{"compound": "Cd8S7Se", "space_group": "P3m1", "method": "PET-MAD-S 1.6 (machine-learned potential)", "directionally averaged lattice thermal conductivity κL at 300 K [W m-1 K-1]": 6.030, "phonon thermal conductivity perpendicular to the c-axis at 300 K [W m-1 K-1]": 6.745, "lattice thermal conductivity κL along c at 300 K [W m-1 K-1]": 4.601, "average κL at 300 K (isotopically pure) [W m-1 K-1]": 6.221}
{"compound": "orthorhombic K2Li4AsSb", "space_group": "Pmm2", "method": "PET-MAD-S 1.6 (machine-learned potential)", "remark": "doubtful", "directionally averaged lattice thermal conductivity κL at 300 K [W m-1 K-1]": 1.887, "average κL at 300 K (isotopically pure) [W m-1 K-1]": 1.905}
{"compound": "trigonal CaMg2Bi2", "space_group": "P-3m1", "system": "-1.5% biaxial strain in the (0001) plane", "measured": "unstrained CaMg2Bi2 (P-3m1): thermal conductivity = 2.91 W/(m K) (polycrystal, 295 K, less the electrons' part, measured total less Wiedemann-Franz electronic part); unstrained CaMg2Bi2 (P-3m1): thermal conductivity = 2.9 W/(m K) (polycrystal, 302 K, less the electrons' part)", "method": "PET-OMAD-S (machine-learned potential)", "directionally averaged lattice thermal conductivity κL at 300 K [W m-1 K-1]": 3.836, "phonon thermal conductivity perpendicular to the c-axis at 300 K [W m-1 K-1]": 3.731, "lattice thermal conductivity κL along c at 300 K [W m-1 K-1]": 4.045, "average κL at 300 K (isotopically pure) [W m-1 K-1]": 3.848}
{"compound": "kesterite Cu2ZnSnSe4", "space_group": "I-4", "system": "-2% uniaxial strain along [001]", "measured": "unstrained Cu2ZnSnSe4 (I-4): thermal conductivity = 3.2 W/(m K)", "method": "PET-OMAD-S (machine-learned potential)", "directionally averaged lattice thermal conductivity κL at 300 K [W m-1 K-1]": 6.219, "phonon thermal conductivity perpendicular to the c-axis at 300 K [W m-1 K-1]": 6.241, "lattice thermal conductivity κL along c at 300 K [W m-1 K-1]": 6.177, "average κL at 300 K (isotopically pure) [W m-1 K-1]": 6.298}
{"compound": "half-Heusler LuNiSb", "space_group": "F-43m", "measured": "thermal conductivity = 5.9 W/(m K) (polycrystal, 300 K, less the electrons' part, laser flash)", "method": "DFT-PBEsol", "directionally averaged lattice thermal conductivity κL at 300 K [W m-1 K-1]": 12.42, "average κL at 300 K (isotopically pure) [W m-1 K-1]": 12.63}
{"compound": "trigonal BeZnSe2", "space_group": "P3m1", "method": "PET-MAD-S 1.6 (machine-learned potential)", "directionally averaged lattice thermal conductivity κL at 300 K [W m-1 K-1]": 22.43, "phonon thermal conductivity perpendicular to the c-axis at 300 K [W m-1 K-1]": 24.39, "lattice thermal conductivity κL along c at 300 K [W m-1 K-1]": 18.50, "average κL at 300 K (isotopically pure) [W m-1 K-1]": 24.78}
{"compound": "La2O2Se", "space_group": "P-3m1", "system": "at 0.5 GPa", "method": "PET-OMat-S (machine-learned potential)", "directionally averaged lattice thermal conductivity κL at 300 K [W m-1 K-1]": 7.823, "phonon thermal conductivity perpendicular to the c-axis at 300 K [W m-1 K-1]": 8.418, "lattice thermal conductivity κL along c at 300 K [W m-1 K-1]": 6.634, "average κL at 300 K (isotopically pure) [W m-1 K-1]": 7.950}
{"compound": "cubic ZnHg3S4", "space_group": "P-43m", "method": "DFT-PBEsol", "directionally averaged lattice thermal conductivity κL at 300 K [W m-1 K-1]": 1.487, "average κL at 300 K (isotopically pure) [W m-1 K-1]": 1.496}
{"compound": "zinc-blende GaSb", "measured": "thermal conductivity = 33 W/(m K) (zincblende, 298 K)", "method": "DFT-r2SCAN", "directionally averaged lattice thermal conductivity κL at 300 K [W m-1 K-1]": 37.88, "average κL at 300 K (isotopically pure) [W m-1 K-1]": 38.87}
{"compound": "MgZnO2", "space_group": "R3m", "method": "DFT-r2SCAN", "directionally averaged lattice thermal conductivity κL at 300 K [W m-1 K-1]": 44.63, "phonon thermal conductivity perpendicular to the c-axis at 300 K [W m-1 K-1]": 51.09, "lattice thermal conductivity κL along c at 300 K [W m-1 K-1]": 31.72, "average κL at 300 K (isotopically pure) [W m-1 K-1]": 48.81}
{"compound": "tetragonal CuPN2", "space_group": "I-42d", "system": "+0.8% uniaxial strain along [001]", "method": "PET-OMat-S (machine-learned potential)", "directionally averaged lattice thermal conductivity κL at 300 K [W m-1 K-1]": 11.19, "phonon thermal conductivity perpendicular to the c-axis at 300 K [W m-1 K-1]": 9.484, "lattice thermal conductivity κL along c at 300 K [W m-1 K-1]": 14.59, "average κL at 300 K (isotopically pure) [W m-1 K-1]": 11.22}
{"compound": "rhombohedral In2O3", "space_group": "R3m", "measured": "In2O3 (Ia-3): thermal conductivity = 15 W/(m K) (single crystal, 300 K); In2O3 (cubic, Ia-3): thermal conductivity = 13.09 W/(m K) (single crystal, 298 K)", "method": "DFT-r2SCAN", "remark": "doubtful", "directionally averaged lattice thermal conductivity κL at 300 K [W m-1 K-1]": 6.356, "lattice thermal conductivity κL along c at 300 K [W m-1 K-1]": 5.898, "average κL at 300 K (isotopically pure) [W m-1 K-1]": 6.360}
{"compound": "c-BAs", "measured": "thermal conductivity = 1180 W/(m K) (zincblende, single crystal, 298 K, isotopically pure 11B, highest of many spots, time-domain thermoreflectance)", "method": "DFT-r2SCAN", "directionally averaged lattice thermal conductivity κL at 300 K [W m-1 K-1]": 1393, "average κL at 300 K (isotopically pure) [W m-1 K-1]": 1634}
{"compound": "orthorhombic SiSn", "space_group": "Pmm2", "method": "PET-MAD-S 1.6 (machine-learned potential)", "directionally averaged lattice thermal conductivity κL at 300 K [W m-1 K-1]": 28.11, "average κL at 300 K (isotopically pure) [W m-1 K-1]": 30.86}
{"compound": "Si", "space_group": "C2/m", "system": "at 2 GPa", "measured": "Si (diamond cubic, Fd-3m) at ambient pressure: thermal conductivity = 150 W/(m K) (300 K)", "method": "PET-OMat-S (machine-learned potential)", "directionally averaged lattice thermal conductivity κL at 300 K [W m-1 K-1]": 56.55, "average κL at 300 K (isotopically pure) [W m-1 K-1]": 58.46}
{"compound": "SiGe", "space_group": "C2/m", "method": "PET-OMat-S (machine-learned potential)", "directionally averaged lattice thermal conductivity κL at 300 K [W m-1 K-1]": 50.82, "average κL at 300 K (isotopically pure) [W m-1 K-1]": 57.01}
{"compound": "trigonal InAl3N4", "space_group": "P3m1", "method": "PET-MAD-S 1.6 (machine-learned potential)", "directionally averaged lattice thermal conductivity κL at 300 K [W m-1 K-1]": 96.65, "phonon thermal conductivity perpendicular to the c-axis at 300 K [W m-1 K-1]": 122.8, "lattice thermal conductivity κL along c at 300 K [W m-1 K-1]": 44.30, "average κL at 300 K (isotopically pure) [W m-1 K-1]": 97.22}
{"compound": "zinc-blende ZnO", "system": "+4.5% uniaxial strain along [001]", "measured": "unstrained ZnO (P63mc): thermal conductivity = 60 W/(m K) (ceramic, 298 K, 0.5% porosity), thermal conductivity = 54 W/(m K) (single crystal, along c, 300 K); unstrained ZnO (wurtzite, P63mc): thermal conductivity = 60 W/(m K) (in the basal plane)", "method": "PET-OMat-S (machine-learned potential)", "directionally averaged lattice thermal conductivity κL at 300 K [W m-1 K-1]": 48.69, "phonon thermal conductivity perpendicular to the c-axis at 300 K [W m-1 K-1]": 45.87, "lattice thermal conductivity κL along c at 300 K [W m-1 K-1]": 54.33, "average κL at 300 K (isotopically pure) [W m-1 K-1]": 53.11}
{"compound": "zinc-blende InSb", "space_group": "F-43m", "measured": "thermal conductivity = 16 W/(m K) (sphalerite, 300 K)", "method": "PET-OMat-S (machine-learned potential)", "directionally averaged lattice thermal conductivity κL at 300 K [W m-1 K-1]": 10.77, "average κL at 300 K (isotopically pure) [W m-1 K-1]": 10.82}
{"compound": "trigonal CaMg2AsP", "space_group": "P3m1", "system": "3 + 3 superlattice", "method": "DFT-r2SCAN", "directionally averaged lattice thermal conductivity κL at 300 K [W m-1 K-1]": 5.157, "phonon thermal conductivity perpendicular to the c-axis at 300 K [W m-1 K-1]": 6.129, "lattice thermal conductivity κL along c at 300 K [W m-1 K-1]": 3.214, "average κL at 300 K (isotopically pure) [W m-1 K-1]": 5.231}
{"compound": "tetragonal HfSnTe4", "space_group": "I-4", "method": "PET-OMAD-S (machine-learned potential)", "remark": "doubtful", "directionally averaged lattice thermal conductivity κL at 300 K [W m-1 K-1]": 0.222, "phonon thermal conductivity perpendicular to the c-axis at 300 K [W m-1 K-1]": 0.209, "lattice thermal conductivity κL along c at 300 K [W m-1 K-1]": 0.248, "average κL at 300 K (isotopically pure) [W m-1 K-1]": 0.221}
{"compound": "2H-WS2", "space_group": "P63/mmc", "system": "+1% biaxial strain in the (0001) plane", "measured": "unstrained WS2 (P63/mmc): thermal conductivity = 53 W/(m K) (bilayer), thermal conductivity = 124 W/(m K) (in the basal plane, 295 K), thermal conductivity = 1.7 W/(m K) (along c, 295 K)", "method": "PET-OMAD-S+D3(BJ) (machine-learned potential)", "directionally averaged lattice thermal conductivity κL at 300 K [W m-1 K-1]": 109.4, "phonon thermal conductivity perpendicular to the c-axis at 300 K [W m-1 K-1]": 160.8, "lattice thermal conductivity κL along c at 300 K [W m-1 K-1]": 6.440, "average κL at 300 K (isotopically pure) [W m-1 K-1]": 138.5}
{"compound": "monoclinic GaAl3N4", "space_group": "C2/m", "system": "-1% biaxial strain in the (001) plane", "method": "PET-OMat-S (machine-learned potential)", "directionally averaged lattice thermal conductivity κL at 300 K [W m-1 K-1]": 20.66, "average κL at 300 K (isotopically pure) [W m-1 K-1]": 20.80}
{"compound": "trigonal CaMg2Sb2", "space_group": "P-3m1", "measured": "thermal conductivity = 4.55 W/(m K) (polycrystal, 295 K, laser flash)", "method": "DFT-PBEsol", "directionally averaged lattice thermal conductivity κL at 300 K [W m-1 K-1]": 5.215, "phonon thermal conductivity perpendicular to the c-axis at 300 K [W m-1 K-1]": 5.196, "lattice thermal conductivity κL along c at 300 K [W m-1 K-1]": 5.252, "average κL at 300 K (isotopically pure) [W m-1 K-1]": 5.272}